First-principles data

[GGA-PBE] orthorhombic TaWO4 (Cmmm): cell volume per atom = 11.5 Å^3/atom
[LDA] rhombohedral Li2TaNbO6 (R3): cell volume per atom = 10.2 Å^3/atom
[GGA-PBEsol] hexagonal LaPt5 (P6/mmm): cell volume per atom = 18.2 Å^3/atom [experiment: volume 18.42 Å³/atom (diffraction)]
[GGA-PBEsol] rhombohedral V3MoO6 (R3): cell volume per atom = 9.6 Å^3/atom
[GGA-PBEsol] rhombohedral Sb: cell volume per atom = 29.8 Å^3/atom [experiment: volume 30.20 Å³/atom (diffraction)]
[PET-OMat-S (machine-learned potential)] CsCuCl2Br (Cmcm): cell volume per atom = 30.9 Å^3/atom
[SevenNet-l3i5 (machine-learned potential)] Sr (Im-3m): cell volume per atom = 51.6 Å^3/atom [experiment: Sr (Fm-3m): volume 56.32 Å³/atom (diffraction)]
[r²SCAN] orthorhombic ordered Ge0.5Si0.5O2 (C222_1): cell volume per atom = 14.3 Å^3/atom